First-principles data

When Ga₄Al₃PAs₆ in R3m, #160 is calculated with MVS, the computed band gap is 2.0 eV. We ran HSE12s on TaGe₂ in P6₂22, #180 and found that its computed band gap is 0.0 eV. When it is measured, the band gap is 0 eV (C40, a metal, no gap). When Sr₂TaNO₃ in Cmcm, #63 is calculated with DD-r²SCANH, the computed band gap is 2.6 eV. We ran RS-DDH on KAlSiO₄ in I4̄, #82 and found that its computed band gap is 8.8 eV. We ran HISS on ZrRuPdGa in F-43m and found that its computed band gap is 0.0 eV. When Al₄Se₄BrClI₂ in P1, #1 is calculated with GW (G0W0@r²SCAN), the computed band gap is 4.0 eV. We ran revPBE0 on LiIBr₂ in P6₃/mmc, #194 (uniaxial strain ∥ [11̄00]: +1%) and found that its computed band gap is 2.6 eV. When SrRhCoAs₂ in I4̄m2, #119 is calculated with DFT (PBEsol), the computed band gap is 0.0 eV. We ran SCAN+rVV10 on Sr₆Ca₂N₄Se in R3m, #160 and found that its computed band gap is 0.5 eV. We ran r²SCAN0 on 1T-HfS2 in P-3m1 (+4.5% shear strain between [1-100] and [11-20]) and found that its computed band gap is 2.7 eV. In the lab, unstrained HfS2 (P-3m1) shows a band gap of 2.06 eV (20 K, transmittance and thermoreflectance). We ran HSE06 hybrid DFT on Fr₃Cs₃H₂Br₄ in C2/m, #12 and found that its computed band gap is 3.7 eV. We ran DD-PBE0 on LiRuF₆ in P312, #149 (biaxial ε_∥ = +1%, (112̄0) plane) and found that its computed band gap is 6.1 eV. We ran DFT-LDA on Cd3Te2Se in Cm and found that its computed band gap is 0.2 eV. We ran HSE06 hybrid DFT on Cs2RbTlPd2S4 in Cm (+1.12% shear strain between [001] and [010]) and found that its computed band gap is 2.2 eV. We ran r²SCAN+D4 on In₂Al₃As₂Sb₃ in R3m, #160 (biaxial ε_∥ = -4.5%, (0001) plane) and found that its computed band gap is 0.6 eV. When TiSe2Cl2 in P-1 (on the lattice of ZrSe2Cl2) is calculated with HISS+SOC, the computed band gap is 2.2 eV. When RbKLi₂Se₂ in P4mm, #99 (biaxial ε_∥ = +3%, (110) plane) is calculated with HSE06 hybrid DFT, the computed band gap is 3.1 eV. When KLiSe₆At₂ in R3, #146 is calculated with HSE06 hybrid DFT, the computed band gap is 1.7 eV. We ran PBE0 on K₂CaCdBiSb in I2₁2₁2₁, #24 and found that its computed band gap is 1.6 eV. We ran DD-RSH-CAM on wolframite-type MgMoO₄ (at 6 GPa) and found that its computed band gap is 5.1 eV. When MgMoO4 (C2/m) at ambient pressure is measured, the band gap is 4.97 eV (single crystal, optical absorption edge). When BaCaAu₂P₂ in P3̄m1, #164 (using the BaCaAg₂P₂ cell parameters) is calculated with M05, the computed band gap is 0.9 eV. When rock-salt SrTe in Fm3̄m, #225 is calculated with DFT (PBEsol), the computed band gap is 1.5 eV. As measured, it has a smallest direct gap of 3.6 eV (optical spectroscopy). We ran PBE0 on elpasolite Cs₂KAlF₆ and found that its computed band gap is 9.7 eV. We ran HISS on CdRhNiIn in F4̄3m, #216 and found that its computed band gap is 0.0 eV. When MoSTe in R3m, #160 (+2% biaxial strain parallel to (0001), zero out-of-plane strain) is calculated with TASK, the computed band gap is 0.4 eV. We ran HSE06 hybrid DFT on Mg4Cd2TeSe5 in P1 (+2% uniaxial strain along [001]) and found that its computed band gap is 2.6 eV. When CaLaAgSeTe2 in Cmcm (on the lattice of SrLaAgSeTe2) is calculated with HSE06 hybrid DFT, the computed band gap is 1.6 eV. We ran N12 on Sr₃Ca₃Pt₃Ag₂Au in C2, #5 (biaxial ε_∥ = -1.2%, (100) plane) and found that its computed band gap is 0.0 eV. When Sr₂SSe in R3m, #160 is calculated with HSE06 hybrid DFT, the computed band gap is 3.3 eV. We ran HSE06 hybrid DFT on V3Cr2W7 in Immm (+3.6% biaxial strain in the (100) plane) and found that its computed band gap is 0.0 eV. When Sr₃CaRu₄P₄ in I4mm, #107 is calculated with DFT (PBEsol), the computed band gap is 0.0 eV. We ran HSE06 hybrid DFT on Sc₂CdGa in Fm3̄m, #225 and found that its computed band gap is 0.0 eV.